Simulation summary

compound & symmetry & theory & remark & formation energy per atom [eV/atom] & expt. \\
\hline
Ca$_{3}$Ni$_{7}$Ge$_{2}$ & R-3m, no. 166 & optB86b-vdW & doubtful: it includes the strain energy of another functional's geometry & -0.36 & - \\
BaO6Br2 & C2/c & r²SCAN+rVV10 & - & -0.87 & formation enthalpy = -0.8668 eV/atom (compiled standard thermochemical table) \\
RbLiSnBr$_{6}$ & P312, no. 149 & AM05 & - & -1.23 & - \\
Zn$_{2}$HfO$_{4}$ & Pbam, no. 55 & SevenNet-0 (machine-learned potential) & - & -2.29 & - \\
Ti$_{2}$Pt$_{3}$Zn & C2/m, no. 12 & HSE06 hybrid DFT & doubtful: it includes the strain energy of another functional's geometry & -0.99 & - \\
BeZnGe$_{2}$As$_{4}$ & C2, no. 5 & r2SCAN meta-GGA & - & -0.23 & - \\
La$_{2}$Te$_{3}$MoO$_{12}$ & Pnma, no. 62 & DFT (PBEsol) & - & -2.06 & - \\
BaNiGe$_{2}$ & R-3m, no. 166 & DFT-LDA & doubtful: it includes the strain energy of another functional's geometry & -0.53 & - \\
TiNbMnRu & F-43m, no. 216 & DFT (PBEsol) & - & -0.40 & - \\
PoBiBr & P3m1, no. 156 & PET-MAD-S 1.6+D3(BJ) (machine-learned potential) & - & -0.57 & - \\
In$_{3}$GaTeSe$_{3}$ & Pm, no. 6 & r²SCAN+D3(BJ) & - & -0.60 & - \\
Ge$_{5}$SSe$_{3}$Te & R3m, no. 160 & PET-OMat-S (machine-learned potential) & - & -0.19 & - \\
PdAu$_{3}$In$_{2}$ & C2/m, no. 12 & r2SCAN meta-GGA & doubtful: it includes the strain energy of another functional's geometry & -0.21 & - \\
BaCa3La2Nb2O12 & Pm & BLYP & doubtful: it includes the strain energy of another functional's geometry & -3.18 & - \\
Zn$_{3}$Al$_{2}$Se$_{6}$ & R3, no. 146 & r²SCAN-L & doubtful: it includes the strain energy of another functional's geometry & -0.87 & - \\
Pt$_{5}$Zn & P4/mmm, no. 123 & r2SCAN meta-GGA & - & -0.21 & - \\